Computed values

## Sr4NBiO in I4mm
DFT-r2SCAN results
ΔHf: -1.29 eV per atom

## AgCu in R-3m
DFT-HSE06 results
ΔHf: 0.10 eV per atom

## ZrS2 in P63mc, +1% uniaxial strain along [11-20]
PET-OMat-S+D3(BJ) (machine-learned potential) results
lowest ω_opt(Γ) (< 0 if imaginary): 29.63 1/cm

## BiAsSe3 in R3m, at p = 3 GPa
HSE06+D3(BJ) results
computed min. direct gap: 0.388 eV

## Ta2C in P-31m
HSE12s results
atomic volume: 13.7 A^3/atom
experiment: Ta2C (P-3m1): volume = 13.77 Å³/atom (293 K, diffraction)

## Ti4ZnInO2 in P-6m2
DFT-PBEsol results
N(E) within ~0.2 eV of EF: 0.653 states/eV per atom

## Fr2Cs3NaH6 in Cm
DFT-PBEsol results
electron effective mass m*: 0.42 m₀

## K2MgSnTe4 in I-42m
DFT-PBEsol results
electron effective mass m*: 0.32 m₀

## MoRuAu in I4mm
DFT-PBEsol results
remark: without LO-TO splitting
highest phonon wavenumber at q = 0 (without LO–TO splitting): 202 1/cm

## PtPdSe4 in C2/m, under biaxial strain of +1.5% in the (100) plane
HSE06+D3(BJ) results
atomic volume: 19.0 A^3/atom

## InAg2Sb in R-3m
DFT-PBEsol results
lowest ω_opt(Γ) (< 0 if imaginary): 51.52 1/cm

## CsSiS3 in P-1
DFT-PBEsol results
arithmetic mean of the Voigt and Reuss shear moduli: 11.93 GPa
Hill-averaged Young's modulus: 30.72 GPa
VRH Poisson's ratio: 0.288
polycrystalline longitudinal sound velocity: 3.580 km s⁻¹
speed of sound (shear waves, polycrystal): 1.954 km s⁻¹

## Y4NiCu3 in P4/mmm
TM results
ΔHf: -0.19 eV per atom

## TiMo3 in Cmcm, keeping the TiV3 lattice
DFT-PBEsol results
λ: 0.315
electronic mean free path at T = 300 K: 12.47 nm

## ZrCoBi in F-43m, uniaxially strained by +2% along [110]
DFT (LDA) results
computed min. direct gap: 1.656 eV

## Ag2ZnGa2 in P-3m1
DFT-r2SCAN results
bulk resistivity × MFP, c direction: 13.12 10⁻¹⁶ Ω m²

## dolomite-type BaB2SnO6, under biaxial strain of -1.5% in the (0001) plane
PBEsol+D3(BJ) results
computed min. direct gap: 4.246 eV

## NaHf2N3 in P-3m1
DFT-PBEsol results
computed min. direct gap: 2.624 eV

## Zr4TeSe3 in I4mm
SevenNet-l3i5 (machine-learned potential) results
atomic volume: 24.2 A^3/atom

## RuIrNi2Al4 in Pmm2
DFT-r2SCAN results
N(E) within ~0.2 eV of EF: 0.414 states/eV per atom

## Na2CdSnSe4 in I-4
DFT-r2SCAN results
theoretical density: 4.028 g/cm3
mean nearest-neighbour distance: 2.641 angstrom
a: 6.751 angstrom
c: 10.73 angstrom
mean separation ⟨d⟩ between selenium and its 4 closest neighbors: 2.746 angstrom

## ZrTe in P-6m2, +2.4% (10-10) biaxial strain, out-of-plane dimension fixed
DFT (LDA) results
N(E) within ~0.2 eV of EF: 0.149 states/eV per atom
E(ε) − E(0): 21.52 meV per atom
avg. in-plane stress (+ = tension): 5.880 GPa

## CaCdGe in P4/nmm
HSEsol results
lowest ω_opt(Γ) (< 0 if imaginary): 83.59 1/cm

## MgO in I4/m
DFT-PBEsol results
atomic volume: 14.2 A^3/atom
experiment: MgO (Fm-3m): volume = 9.34 Å³/atom (296 K, diffraction)

## TiNb2CN2 in I4/mmm
DFT-r2SCAN results
N(E) within ~0.2 eV of EF: 0.335 states/eV per atom
ħω_p (directional average): 7.355 eV
ħω_p,ab: 8.851 eV
c-axis Drude plasma frequency: 2.365 eV
direction-averaged resistivity scaling figure of merit (ρ0λ): 7.657 10⁻¹⁶ Ω m²
in-plane ρ0 × λ (⊥ c): 5.353 10⁻¹⁶ Ω m²

## Pb3CdTe4 in Pmmm, under biaxial strain of +2% in the (001) plane
BEEF-vdW results
remark: without LO-TO splitting
highest phonon wavenumber at q = 0 (without LO–TO splitting): 106 1/cm

## SrNi2Cd in R-3m
MACE-MPA-0 (machine-learned potential) results
C44: 14.98 GPa
VRH Poisson's ratio: 0.329
polycrystalline longitudinal sound velocity: 3.723 km s⁻¹
speed of sound (shear waves, polycrystal): 1.881 km s⁻¹
Debye temperature derived from elastic moduli: 223.4 K

## CaTl2I4 in C2/m, uniaxially strained by -2.4% along [010]
GW (G₀W₀@r2SCAN) results
computed min. direct gap: 4.340 eV

## ScIn3Ga2N6 in P3m1
DFT-HSE06 results
a: 3.412 angstrom
c: 16.56 angstrom
theoretical density: 6.098 g/cm3
mean nearest-neighbour distance: 2.034 angstrom

## SrInSn in P63mc
DFT (LDA) results
remark: doubtful: it includes the strain energy of another functional's geometry
ΔHf: -0.50 eV per atom

## Cd4Bi6O13 in Amm2, on the lattice of Ca4Bi6O13
DFT (LDA) results
computed min. direct gap: 1.955 eV

## CSi3 in P-6m2, +1.5% biaxial strain in the (0001) plane
DFT-HSE06 results
N(E) within ~0.2 eV of EF: 0.085 states/eV per atom
E(ε) − E(0): 5.517 meV per atom
avg. in-plane stress (+ = tension): 3.834 GPa